Computed values

At the r2SCAN level, Pb3WS6 (space group Fm-3m) shows an E_f of -0.2 eV/atom.
According to PBEsol, GeSiCSn (space group R3m) has an electronic DOS in a window of about ±0.2 eV centered on the Fermi energy of 0.048 states/eV per atom.
According to PET-OMat-S (machine-learned potential), TaVO4 (space group Pmmm) has a bulk modulus B of 196 GPa.
According to B3PW91, BiSbS3 (space group R3m) (on the lattice of BiSbSe3) has a computed band gap Eg of 1.4 eV.
At the LDA level, ZrTi2GeO8 (space group P2) (+3% uniaxial strain along [010], other dimensions held) shows an electron band mass of 0.93 m_e.
At the PBEsol level, YScInN3 (space group P3m1) shows a frequency of the lowest Γ-point optical mode (negative values denote imaginary frequencies) of 104.7 cm⁻¹, an ε∞ (isotropic average) of 9.397 and an orientationally averaged refractive index in the long-wavelength limit of 3.066.
According to PBEsol, Ca2OsH6 (space group Fm-3m) (+2% biaxial strain in the (110) plane) has a density of 4.887 g/cc, a mean nearest-neighbour distance of 1.891 angstrom, a shortest Ca–X distance (X in the first shell) of 2.502 angstrom, a longest Ca–X distance (X = first-shell neighbor) of 2.579 angstrom and an εzz (z normal to the (110) plane) of -1.085 %.
At the PET-OMat-S (machine-learned potential) level, RuPdGe (space group P4/nmm) (remark: without LO-TO splitting) shows a top zone-centre optical mode of 269 cm⁻¹.
At the PBE level, BiRuO3 (space group R3c) (-2.4% biaxial strain in the (0001) plane) shows an εzz (z normal to the (0001) plane) of 6.027 %.
At the PBE level, B2 cesium chloride (+1% biaxial strain in the (001) plane) shows a ΔE vs. the undeformed cell of 0.605 meV/atom and an average in-plane stress (σxx + σyy)/2 (tensile > 0) of 0.351 GPa.
According to PBE, RuNiCo (space group Imm2) has a density of 10.36 g/cc, a mean nearest-neighbour distance of 2.511 angstrom, a cell length a of 2.588 angstrom, a b-axis lattice constant of 3.576 angstrom, a cell length c of 7.573 angstrom and an average Ni-site bond length (12 nearest neighbors) of 2.549 angstrom.
According to WC, TiTa (space group Pm-3m) has an electronic DOS in a window of about ±0.2 eV centered on the Fermi energy of 1.958 states/eV per atom and an avg. Fermi velocity vF of 3.818 10⁵ m/s.
At the LDA level, LaBiAl2O6 (space group P42/mcm) (remark: doubtful: it includes the strain energy of another functional's geometry) shows an energy relative to the I-42m ordering of 2.698 meV/atom.
According to EAM (force field), CoPtCu2 (space group Pmmm) has a frequency of the lowest Γ-point optical mode (negative values denote imaginary frequencies) of 81.02 cm⁻¹.
At the PBE level, Cr3S4-type triiron tetraselenide (spins ferromagnetic) shows a V/N of 16 Å3/atom. Experimentally, Fe3Se4 (C2/m) has a volume of 17.70 Å³/atom (diffraction).
At the PBE+D3(BJ) level, RbLuAsI (space group R3m) shows an electron band mass of 0.75 m_e.
At the PBEsol level, CdMgZn2Se4 (space group P-42m) (+2.4% biaxial strain in the (110) plane, other dimensions held) shows a hole effective mass (harmonic mean over directions) of 0.237 m_e.
According to r2SCAN, CrVO4-type PVO4 (-2.25% biaxial strain in the (001) plane) has a V/N of 10 Å3/atom. As measured, unstrained PVO4 (Cmcm) has a volume of 10.65 Å³/atom (diffraction).
At the LDA level, ReSSe (space group P-6m2) shows an electronic DOS in a window of about ±0.2 eV centered on the Fermi energy of 0.816 states/eV per atom.
According to PBE, LiAgTa2O6 (space group R3) has a computed band gap Eg of 2.4 eV.
According to PBEsol, Fe3PtNi (space group P4mm) has a cell length a of 2.655 angstrom, a cell length c of 17.03 angstrom, a density of 11.66 g/cc, a mean nearest-neighbour distance of 2.495 angstrom, a shortest Pt–X distance (X in the first shell) of 2.639 angstrom and a longest Pt–X distance (X = first-shell neighbor) of 2.662 angstrom.
At the PBEsol level, TlGaSeTe (space group P4mm) (at 6 GPa) shows a cell length a of 3.404 angstrom, a cell length c of 7.628 angstrom, a density of 9.031 g/cc, a mean nearest-neighbour distance of 2.943 angstrom, a shortest Se–X distance (X in the first shell) of 2.731 angstrom and a longest Se–X distance (X = first-shell neighbor) of 2.731 angstrom.
At the PBE+D3 level, GaAl3N4 (space group P-43m) shows a computed minimum direct band gap of 3.427 eV. When GaAl3N4 (alloy, P63mc) is measured, the band gap is 5.2 eV (film, doped, 295 K, photoluminescence).
At the HSE06@PBE level, SrCaC2O6 (space group Pmc21) (+2.25% biaxial strain in the (001) plane) shows a computed band gap Eg of 6.9 eV.